{"compound": "Sn2Ni2Sb", "space_group": "P-1", "system": "Bi-for-Sb substitution (Bi(Sb)), 1 out of 6", "method": "PBEsol", "length of lattice vector a [Å]": 3.997, "unit-cell parameter b [Å]": 5.130, "cell length c [Å]": 9.135, "⟨d⟩ from the doped site to its 5 NNs [Å]": 2.717, "change in average atomic volume [%]": 0.711}
{"compound": "Sc2Se3", "system": "Pb-for-Sc substitution (Pb(Sc)) in a sheet, 1 out of 14", "method": "r²SCAN", "length of lattice vector a [Å]": 3.898, "vertical height h between the lowest and highest atoms [Å]": 6.380, "⟨d⟩ from the doped site to its 6 NNs [Å]": 3.001, "relative variation of the area per atom [%]": 1.028}
{"compound": "YZnIn6", "space_group": "P4/mmm", "system": "Pb substituting for In (site 1 of 2), 1 in 24", "method": "r²SCAN", "length of lattice vector a [Å]": 6.699, "cell length c [Å]": 4.329, "⟨d⟩ from the doped site to its 12 NNs [Å]": 3.301, "change in average atomic volume [%]": 0.740}
{"compound": "PrKTe4", "space_group": "P4/nbm", "method": "PBEsol", "length of lattice vector a [Å]": 6.792, "cell length c [Å]": 8.830, "ρ [g/cc]": 5.629, "average nearest-neighbor distance ⟨d_NN⟩ [Å]": 3.016, "separation of the closest pair of atoms [Å]": 2.815, "experiment": "a = 6.919, c = 8.746 Å (diffraction)"}
{"compound": "AsP", "system": "ultrathin sheet", "method": "r²SCAN", "length of lattice vector a [Å]": 3.433, "unit-cell parameter b [Å]": 5.929, "vertical height h between the lowest and highest atoms [Å]": 1.428}
{"compound": "AlPtMn", "space_group": "P63/mmc", "method": "PBEsol", "length of lattice vector a [Å]": 4.295, "cell length c [Å]": 5.287, "ρ [g/cc]": 10.89, "average nearest-neighbor distance ⟨d_NN⟩ [Å]": 2.534, "separation of the closest pair of atoms [Å]": 2.480}
{"compound": "PtLuAs", "space_group": "P63/mmc", "method": "r²SCAN", "length of lattice vector a [Å]": 4.231, "cell length c [Å]": 14.95}
{"compound": "Cu2Ag3Au2", "space_group": "Cmmm", "method": "r²SCAN", "length of lattice vector a [Å]": 4.132, "unit-cell parameter b [Å]": 18.87, "cell length c [Å]": 2.832, "ρ [g/cc]": 12.71, "average nearest-neighbor distance ⟨d_NN⟩ [Å]": 2.630, "separation of the closest pair of atoms [Å]": 2.443}